Crystal & Symmetry & System & Method & Remark & Result & experimental value \\
\hline
Pb2Hg2SeTe3 & Cm & -1.2% uniaxial strain along [010] & HSE06@PBE & - & calculated smallest direct gap 1.194 eV & - \\
ordered WS1.5Se0.5 & - & nanosheet, +1.5% uniaxial strain along the shortest lattice vector, other dimensions fixed & PBE0@PBE & doubtful & ionization energy 5.96 eV & - \\
ordered Hf0.5Zr0.5Ge2SiO8 & C2/m & - & GGA-PBEsol & - & shortest distance from Ge to its first shell of neighbours 1.889 Å; longest distance from Ge to its first shell of neighbours 1.924 Å & - \\
HgPbO2 & Pmma & - & vdW-DF-cx & doubtful: it relaxed to a cell whose proportions differ from the given one's by over 8% & density of states within about 0.2 eV of the Fermi level 0.177 states/eV per atom & - \\
CdSnP2 & P3m1 & at 3 GPa & GGA-PBE & - & volume 25.3 Å³ per atom & - \\
wurtzite SiGe & P63mc & - & GW (G₀W₀@LDA) & - & calculated smallest direct gap 0.823 eV & - \\
BiAg2PO6 & R3 & uniaxially strained by +1.2% along [0001] & LDA & - & volume 12.1 Å³ per atom & - \\
TiMoS3 & P21/m & - & GGA-PBEsol & - & density of states within about 0.2 eV of the Fermi level 0.340 states/eV per atom & - \\
MoReO5 & Cc & (100) biaxial strain, ε = -2% & WC & - & density of states within about 0.4 eV of the Fermi level 0.363 states/eV per atom & - \\
NbZrCN & P4mm & - & MACE-MPA-0 (machine-learned potential) & - & volume 11.9 Å³ per atom & - \\
Cu2NiSn & Pmmn & +3% biaxial strain in the (001) plane & GGA-PBEsol & - & volume 13.6 Å³ per atom & unstrained Cu2NiSn (Fm-3m): volume = 13.26 Å³/atom (diffraction) \\
ordered Sn0.5Ge0.5 & P63mc & - & GGA-PBEsol & - & density of states at the Fermi level 0.026 states/eV per atom; shear modulus (Hill average) 31.90 GPa; Young's modulus (Hill average) 79.73 GPa; elastic constant C11 100.0 GPa; elastic constant C12 34.83 GPa; elastic constant C13 22.73 GPa & - \\
ordered Sn0.5Ge0.5Te & - & nanosheet, strained +4% along both in-plane axes & LDA & doubtful & electron affinity 3.66 eV & - \\
CdI2-type MnI2 & - & - & HSE & not the ground state & magnetic moment 1.67 μB per atom & - \\
wurtzite LiI & - & (0001) biaxial strain, ε = +2.4% & GGA-PBE & - & energy relative to the unstrained cell 2.683 meV/atom; mean in-plane stress, positive in tension 0.553 GPa & - \\
β-PbF2 & - & - & BLYP & - & volume 18.8 Å³ per atom & volume = 17.38 Å³/atom (diffraction) \\
AlB2N3 & Cm & at 3 GPa & GW (G₀W₀@PBE) & - & calculated band gap 4.51 eV & - \\
SrSbSe2F & P4/nmm & (001) biaxial strain, ε = +1.2% & PBE+D3(BJ) & - & energy relative to the unstrained cell 2.328 meV/atom; mean in-plane stress, positive in tension 1.341 GPa & - \\
RhCo11 & Pmm2 & at 15 GPa & GGA-PBEsol & - & longest distance from Co to its first shell of neighbours 2.478 Å; change in volume -5.386 % & - \\
MgBa2TeO6 & Fm-3m & on the lattice of MgPb2TeO6 & HSE06@PBE & - & calculated band gap 3.86 eV & - \\
Cu2CoSiO4 & I-42m & - & GGA-PBE & - & volume 11.4 Å³ per atom & - \\
ordered In0.5Ga0.5AlO3 & Cm & (010) biaxial strain, ε = +1.5% & HSE06@PBE & - & calculated band gap 4.24 eV & - \\
Ta2O5 & Cmmm & (001) biaxial strain, ε = +2.25% & PET-MAD-S 1.6 (machine-learned potential) & without LO-TO splitting & highest zone-center phonon 733 cm⁻¹ & - \\
MoSnS4 & P-6m2 & +2.4% biaxial strain in (0001), no Poisson relaxation & r2SCAN+rVV10 & - & energy relative to the unstrained cell 17.16 meV/atom; mean in-plane stress, positive in tension 5.469 GPa & - \\